HSE06 predicts that Na2Ba2OTe2 (I4/mmm) has a theoretical direct gap Eg^dir of 2.59 eV.
HSE06 gives Cs₂KP (#216) a theoretical direct gap Eg^dir of 2.07 eV.
HSE06 gives LiLuO₂ (#156) a theoretical direct gap Eg^dir of 5.85 eV, a ρ_calc of 7.11 g/cm^3 and an energy above the lowest-energy combination of other phases of 58 meV/atom.
HSE06 gives ZnAl3TiN5 (R3m) a theoretical direct gap Eg^dir of 2.62 eV and a ρ_calc of 4.30 g/cm^3.
HSE06 gives RbLuAlF7 (Cmcm) a theoretical direct gap Eg^dir of 8.75 eV.
HSE06 gives Na₂BeH₄ (#70) a theoretical direct gap Eg^dir of 6.12 eV.
HSE06 gives Cs₂Ni₃S₄ (#194) a theoretical direct gap Eg^dir of 2.73 eV.
HSE06 predicts that BiOF (#87) has a theoretical direct gap Eg^dir of 4.26 eV, a ρ_calc of 6.86 g/cm^3 and an energy above the lowest-energy combination of other phases of 121 meV/atom. Experiment gives BiOF (E0_1 type, P4/nmm) a density of 9.1 g/cm³. Experiment gives BiOF (P4/nmm) a band gap of 3.4 eV.
r²SCAN+rVV10 gives La₃Cu₃Bi₄ (#220) a theoretical direct gap Eg^dir of 0.49 eV.
HSE06 gives Rb₂LiInI₆ (#148) a theoretical direct gap Eg^dir of 1.96 eV.
r²SCAN+U predicts that Ba4Co2Sc2O11 (Cm) has a theoretical direct gap Eg^dir of 1.67 eV.
HSE06 gives Tl₈V₂O₉ (#166) a theoretical direct gap Eg^dir of 2.26 eV.
HSE06 gives LaTaO₄ (#15) a theoretical direct gap Eg^dir of 4.38 eV, a ρ_calc of 7.60 g/cm^3 and an energy above the lowest-energy combination of other phases of 129 meV/atom.
HSE06 predicts that LaMg₃Sb₃ (#160) has a theoretical direct gap Eg^dir of 1.35 eV.
HSE06 gives Ca(OH)₂ (#164) a theoretical direct gap Eg^dir of 6.13 eV.
PBE predicts that KPd2O3 (R-3m) has a theoretical direct gap Eg^dir of 0.60 eV.
HSE06 gives Cs4Ag2Te3 (Cmcm) a theoretical direct gap Eg^dir of 2.83 eV.
HSE06 gives Cu₂GeSe₃ (#9) a theoretical direct gap Eg^dir of 0.61 eV, a ρ_calc of 5.53 g/cm^3 and an energy above the lowest-energy combination of other phases of -20 meV/atom. Experimentally, it has a band gap of 0.81 eV (300 K, optical absorption edge). Experimentally, Cu2GeSe3 (tetragonal) has a density of 5.57 g/cm³ (300 K).
HSEsol gives MgCdSiS₄ (#82) a theoretical direct gap Eg^dir of 4.26 eV, a ρ_calc of 2.95 g/cm^3 and an energy above the lowest-energy combination of other phases of 35 meV/atom.
r2SCAN predicts that SrY₂BeO₅ (#140) has a theoretical direct gap Eg^dir of 4.74 eV.
r²SCAN+U gives MnFeCl₄ (#113) a theoretical direct gap Eg^dir of 3.23 eV.
HSE06 gives Cs₂WS₄ (#40) a theoretical direct gap Eg^dir of 3.19 eV.
HSE06 gives CsK2Zn3As3 (P63/mcm) a theoretical direct gap Eg^dir of 1.16 eV.
HSE06 gives BaHCl (P4/nmm) a theoretical direct gap Eg^dir of 4.53 eV, a ρ_calc of 4.11 g/cm^3 and an energy above the lowest-energy combination of other phases of -32 meV/atom. As measured, BaHCl (P4/nmm) has a density of 4.08 g/cm³ (PbClF type, 298 K).
HSE06 predicts that AgCu2PS4 (Pmn21) has a theoretical direct gap Eg^dir of 2.60 eV.
HSE06 predicts that KAgBi2O4 (C2/m) has a theoretical direct gap Eg^dir of 3.09 eV.
r²SCAN+rVV10 gives KLi₂Be₃P₃ (#162) a theoretical direct gap Eg^dir of 1.89 eV.
HSEsol gives K₂AgBi (#63) a theoretical direct gap Eg^dir of 1.57 eV, a ρ_calc of 4.69 g/cm^3 and an energy above the lowest-energy combination of other phases of -23 meV/atom.
HSE06 gives Mn₂PN₃ (#36) a theoretical direct gap Eg^dir of 3.84 eV.
HSE06 predicts that Cs₂LiScBr₆ (#164) has a theoretical direct gap Eg^dir of 4.50 eV.
HSE06 predicts that Na₆O(SO₄)S (#216) has a theoretical direct gap Eg^dir of 3.07 eV.
HSE06 gives BaCuScS3 (Cmcm) a theoretical direct gap Eg^dir of 1.99 eV. As measured, it has a band gap of 2.06 eV (powder, diffuse reflection spectroscopy).